Simulation summary

Task: estimate the HSE06 hybrid DFT result for ScAlTeO₆ in P4₂nm, #102.
Answer: calculated least direct gap 4.28 eV and calculated band gap with spin-orbit coupling 4.29 eV

Q: What does B3LYP give for Li₂Ti₃Pt₂AuAl₃ in Imm2, #44?
A: The calculated least direct gap is 1.83 eV, the calculated band gap with spin-orbit coupling is 1.77 eV, the density is 7.90 g/cm³ and the energy above competing phases is -10 meV/atom.

Task: estimate the r2SCAN+U result for CsCoMn₂O₆ in P6₃/mcm, #193.
Answer: calculated least direct gap 2.69 eV

When V2O5 (Pmmn) is measured, the smallest direct gap is 2.3 eV (powder, diffuse reflectance).
Q: What does HSE06 hybrid DFT give for vanadium(V) oxide in C2/m, #12?
A: The calculated least direct gap is 3.97 eV.

Q: What does HSE06 hybrid DFT give for SrGd₂O₄ in Pnma, #62?
A: The calculated least direct gap is 5.07 eV.

Task: estimate the HSE06+D3 result for SiAsSe₃ in R3̄, #148.
Answer: calculated least direct gap 1.52 eV, density 4.78 g/cm³ and energy above competing phases 71 meV/atom

Task: estimate the HSE06 hybrid DFT result for Ac2BeO4 in P21/c.
Answer: calculated least direct gap 5.48 eV and calculated band gap with spin-orbit coupling 5.39 eV

Task: estimate the HSE06 hybrid DFT result for GaSe₃ in P1̄, #2.
Answer: calculated least direct gap 2.71 eV, density 4.05 g/cm³ and energy above competing phases 21 meV/atom

Task: estimate the HSE06 hybrid DFT result for Mg2RuO4 in Fd-3m.
Answer: calculated least direct gap 2.14 eV

Task: estimate the HSE06 hybrid DFT result for α-gadolinium pyrosilicate.
Answer: calculated least direct gap 6.50 eV

Task: estimate the HSE06 hybrid DFT result for Heusler Ru₂TiSn.
Answer: calculated least direct gap 0.72 eV

Task: estimate the HSE06 hybrid DFT result for AgZn2AlO4 in I-42m.
Answer: calculated least direct gap 2.38 eV, density 5.59 g/cm³ and energy above competing phases 87 meV/atom

Task: estimate the HSE06 hybrid DFT result for SrMgZnP₂ in P3m1, #156.
Answer: calculated least direct gap 2.10 eV

Q: What does HSE06 hybrid DFT give for LiScSb₄O₈ in P4̄b2, #117?
A: The calculated least direct gap is 3.45 eV.

Q: What does HSE06 hybrid DFT give for nitrogen(III) fluoride in F23, #196?
A: The calculated least direct gap is 8.62 eV.

Task: estimate the HSE06 hybrid DFT result for LiBeSb in P6₃mc, #186.
Answer: calculated least direct gap 1.77 eV

In the lab, SiC (3C, F-43m) shows a smallest direct gap of 6.0 eV (298 K). In the lab, SiC (4-layer polytype, P63mc) shows a density of 3.21 g/cm³ (ceramic, sintered, mixed 4H/6H, powder with 0.6 wt% O).
Q: What does HSE06 hybrid DFT give for silicon carbide in P4₂/mnm, #136?
A: The calculated least direct gap is 3.83 eV, the density is 3.11 g/cm³ and the energy above competing phases is 88 meV/atom.

Task: estimate the HSE06 hybrid DFT result for SnPo in P213.
Answer: calculated least direct gap 0.96 eV

Q: What does HSE06 hybrid DFT give for BiNb₃SbTe₅ in Fmm2, #42?
A: The calculated least direct gap is 1.21 eV.

Q: What does r2SCAN+U give for KCoPt2O6 in P-31m?
A: The calculated least direct gap is 2.56 eV.

Q: What does r2SCAN meta-GGA give for Pr₂ZnNiO₆ in P2₁/c, #14 (remark: 4f levels left out)?
A: The calculated least direct gap is 1.55 eV.

Task: estimate the HSE06 hybrid DFT result for Lu2CrTh3O12 in Cmmm.
Answer: calculated least direct gap 3.54 eV

Q: What does HSE06 hybrid DFT give for Ca₂ZnSiTe in R3m, #160 (spin-unpolarized)?
A: The calculated least direct gap is 1.30 eV and the density is 3.89 g/cm³.

Q: What does HSE06 hybrid DFT give for Sr₉Y₂O₁₂ in Cmmm, #65?
A: The calculated least direct gap is 4.63 eV.

Task: estimate the r2SCAN+rVV10 result for BaCaCdSb₂ in Cmc2₁, #36.
Answer: calculated least direct gap 0.89 eV

Q: What does HSEsol give for Ga₂AlAs₃ in Imm2, #44?
A: The calculated least direct gap is 1.88 eV and the density is 4.84 g/cm³.

Q: What does HSE06 hybrid DFT give for Hg₂CdS₃ in C2, #5?
A: The calculated least direct gap is 2.45 eV, the density is 6.58 g/cm³ and the energy above competing phases is 35 meV/atom.

Task: estimate the HSE06 hybrid DFT result for Ra₂PbTiO₆ in P4mm, #99.
Answer: calculated least direct gap 2.51 eV

Task: estimate the HSE06 hybrid DFT result for ordered Ge₀.₅Si₀.₅ in Pnma, #62.
Answer: calculated least direct gap 0.81 eV

Task: estimate the HSE06 hybrid DFT result for BC₂N in R3m, #160.
Answer: calculated least direct gap 7.24 eV

Task: estimate the HSE06 hybrid DFT result for LiZnGaGeP₂S₂ in P2, #3.
Answer: calculated least direct gap 2.27 eV, density 3.52 g/cm³ and energy above competing phases 30 meV/atom

Q: What does r2SCAN+U give for TiVO3 in R3c?
A: The calculated least direct gap is 1.11 eV.